| Formula | Space group | System | Theory | Volume [Å³/atom] | experiment |
|---|---|---|---|---|---|
| cubic cobalt monogermanide | - | at p = 20 GPa | DFT (PBE) | 11.3 | - |
| HfSnS₄ | P2/m | under biaxial strain of -1.5% in the (100) plane | PBE+D3(BJ) | 21.8 | - |
| AlCu | Cmmm | - | DFT (PBE) | 14.0 | AlCu (C2/m): volume = 14.03 Å³/atom (diffraction) |
| B₃As₂Sb | Imm2 | Cm ordering | DFT (PBE) | 15.4 | - |